Computed values

[DFT-r2SCAN] monoclinic In₄Pd₂CaSrSi₂ in #5: volume = 22.3 Å³/atom
[DFT-PBEsol] trigonal PdRbCsC₂ in #156: volume = 27.1 Å³/atom
[DFT-PBEsol] tetragonal HfAg₃NaS₄ in #111: volume = 23.7 Å³/atom
[SCAN] hexagonal TiC in #194, at 4 gigapascals: volume = 10.5 Å³/atom [measured: TiC (Fm-3m) at ambient pressure: volume 10.13 Å³/atom (diffraction)]
[GFN1-xTB (tight binding)] rhombohedral GaIn₄P₄Sb in #160: volume = 26.8 Å³/atom
[r2SCAN+D3(BJ)] trigonal Pt₂Sn₃Se₁₀ in #164, (0001) plane strained biaxially by +2%: volume = 24.3 Å³/atom
[DFT-PBEsol] tetragonal CdPb₃S₄ in #123, P4/mmm atomic arrangement: volume = 24.4 Å³/atom
[DFT-r2SCAN] Na4SrCS in P-6m2: volume = 23.4 Å³/atom
[SevenNet-l3i5 (machine-learned potential)] rhombohedral Pb₄SSe₂Te in #160, R3m ordering, 10% unlike pairs: volume = 30.6 Å³/atom
[HSE06+D3] triclinic C₁₈H₄F₄N₄S₄ in #2, at 3 gigapascals: volume = 10.7 Å³/atom [measured: C18H4F4N4S4 (P-1) at ambient pressure: volume 12.15 Å³/atom (93 K, diffraction)]
[DFT-PBEsol] Au2In2Sn in P-3m1: volume = 23.2 Å³/atom
[r2SCAN+D3(BJ)] rhombohedral OsP₆O₁₂ in #148: volume = 14.1 Å³/atom